beta-NiAl; r2SCAN meta-GGA; lattice constant a 2.862 Å; density 6.067 g/cm³; mean distance to the nearest neighbour 2.479 Å [experimental value: a = 2.88 Å, density 5.86 g/cm³]